First-principles data

ordered AlP0.4As0.4Sb0.2 (No. 160) was studied in DFT (r2SCAN), where its reciprocal of the direction-averaged inverse hole effective mass equals 0.295 mₑ. MgBe2ZnS4 (P-42m) (+2% biaxial strain in the (001) plane, other dimensions held) was studied in hybrid DFT (HSE06), where its calculated smallest valence-to-conduction band gap at the same k-point equals 4.264 eV, its E_strain equals 7.337 meV atom⁻¹ and its average in-plane stress (tensile positive) equals 3.211 GPa. MgTiPd2 (No. 225) was studied in DFT (r2SCAN) (remark: without LO-TO splitting), where its highest phonon wavenumber at q = 0 (without LO–TO splitting) equals 291 cm^-1. Within PBEsol0, ZnPbP2 (No. 122) is found to have a calculated smallest valence-to-conduction band gap at the same k-point of 1.018 eV. Within hybrid DFT (HSE06), Rb2TeO4 (No. 139) is found to have a CBM effective mass of 0.65 mₑ. NbRuCu (No. 107) was studied in PET-MAD-S 1.6 (machine-learned potential), where its GH equals 68.80 GPa, its Young's modulus (Voigt–Reuss–Hill average) equals 184.1 GPa, its single-crystal elastic constant C11 equals 243.8 GPa, its single-crystal elastic constant C12 equals 196.7 GPa, its single-crystal elastic constant C13 equals 137.2 GPa and its single-crystal elastic constant C33 equals 275.5 GPa. ordered Sr0.5Ca0.5I2 (No. 10) (biaxial ε∥ = +2%, (100) plane) was studied in rVV10, where its E_strain equals 3.011 meV atom⁻¹ and its average in-plane stress (tensile positive) equals 0.556 GPa. Within r²SCAN+rVV10, ordered Mg0.5Cd0.5SnSb0.5As1.5 (No. 8) is found to have an electronic DOS in a window of about ±0.2 eV centered on the Fermi energy of 0.049 states/eV per atom. Within DFT (PBEsol), ordered Mg0.25Hg0.75S0.5Se0.5 (No. 166) (with the lattice vectors of MgPb3S2Se2) is found to have a calculated electronic band gap of 0.00 eV. CoVO3 (No. 63) was studied in PBEsol+SOC, where its calculated electronic band gap equals 0.00 eV. Within r²SCAN+rVV10, Sr2MnO2Cl2 (No. 139) is found to have a cell length a of 4.136 Å, a unit-cell parameter c of 15.00 Å, a crystal density of 4.311 g/cc and an average nearest-neighbor distance of 2.422 Å. Experimentally, it has a = 4.097, c = 14.994 Å (295 K, synchrotron powder XRD). BaSrSc2S6 (Cm) was studied in DFT (PBEsol), where its formation energy equals -1.81 eV/atom. Within DFT (PBEsol), Eu3Sn2Se2Te3 (R3m) is found to have a net magnetization of 2.10 μB/atom. Within DFT (PBEsol), ordered Cs0.5Rb0.5YSe2 (No. 187) is found to have a volume per atom of 30.4 Å^3/atom. Within r²SCAN-L, Al5N4As (No. 119) is found to have a volume per atom of 12.2 Å^3/atom. Mg3Y6CuNi2 (No. 65) was studied in DFT (PBEsol), where its electronic DOS in a window of about ±0.4 eV centered on the Fermi energy equals 0.803 states/eV per atom, its highest zone-center phonon frequency of the computed cell equals 217.2 cm^-1 and its energy of mixing ΔE_mix (reference states: MgY2Cu and MgY2Ni, both in space group P4/mmm) equals -3.403 meV atom⁻¹. Within hybrid DFT (HSE06), ordered Cd0.5Zn0.5S (No. 115) is found to have a calculated electronic band gap of 2.56 eV. ordered Hf0.5Zr0.5Rh2 (No. 216) was studied in DFT (LDA), where its calculated electronic band gap equals 0.00 eV. Zr4PdHg (No. 123) was studied in DFT (LDA) (remark: without LO-TO splitting), where its highest phonon wavenumber at q = 0 (without LO–TO splitting) equals 226 cm^-1. Within PET-OMat-S (machine-learned potential), InGa5AlAs7 (R3m) is found to have a K0 of 58 GPa. Within DFT (PBEsol), SnSbAs2 (No. 8) is found to have a K0 of 57 GPa. ordered Ga0.2Al0.8As0.6P0.4 (No. 160) was studied in DFT (r2SCAN), where its frequency of the lowest Γ-point optical mode (negative values denote imaginary frequencies) equals 57.30 cm^-1, its direction-averaged lattice contribution to the thermal conductivity at 300 K equals 45.20 W/(m·K), its lattice contribution to the thermal conductivity normal to the c axis at 300 K equals 51.77 W/(m·K) and its mean κ_lat of the monoisotopic crystal at T = 300 K equals 45.67 W/(m·K). KHF2 (No. 166) was studied in SevenNet-0 (machine-learned potential), where its frequency of the lowest Γ-point optical mode (negative values denote imaginary frequencies) equals 121.8 cm^-1. Within hybrid DFT (HSE06), Ta3Mo4 (No. 166) is found to have a calculated electronic band gap of 0.00 eV. Hg6S5Se (No. 157) (with the lattice vectors of Cd6S5Se) was studied in hybrid DFT (HSE06), where its calculated electronic band gap equals 0.43 eV. Within DFT (r2SCAN), K2Na2GeO4 (No. 12) is found to have a crystal density of 3.327 g/cc, an average nearest-neighbor distance of 2.133 Å, a cell length a of 12.21 Å, a b-axis lattice constant of 3.263 Å, a unit-cell parameter c of 8.318 Å and a conventional-cell β of 128.2 degrees. Within r²SCAN+D3(BJ)-ATM, K2LiScI6 (No. 87) is found to have a reciprocal of the direction-averaged inverse hole effective mass of 1.431 mₑ. YRh2GeAs (No. 107) was studied in hybrid DFT (HSE06), where its single-crystal elastic constant C33 equals 245.7 GPa, its single-crystal elastic constant C44 equals 67.80 GPa, its Poisson's ratio νH in the Hill approximation equals 0.294, its longitudinal wave velocity of the polycrystalline aggregate equals 5.410 km s⁻¹, its polycrystalline shear wave velocity equals 2.924 km s⁻¹ and its Debye temperature from elastic constants equals 377.1 K. Ba3S2Te (No. 164) was studied in AM05, where its reciprocal of the direction-averaged inverse hole effective mass equals 0.603 mₑ, its GH equals 21.90 GPa, its Young's modulus (Voigt–Reuss–Hill average) equals 55.14 GPa, its single-crystal elastic constant C11 equals 64.90 GPa and its single-crystal elastic constant C12 equals 21.63 GPa. Cu3Au-type MnNi3 (uniaxial strain ∥ [110]: -2%) was studied in DFT (PBEsol), where its frequency of the lowest Γ-point optical mode (negative values denote imaginary frequencies) equals 220.8 cm^-1. Hg6S3SeTe2 (No. 12) was studied in PET-OMat-S (machine-learned potential), where its volume per atom equals 25.2 Å^3/atom. Mg6Ga2N (No. 225) was studied in MS2, where its formation energy equals -0.28 eV/atom.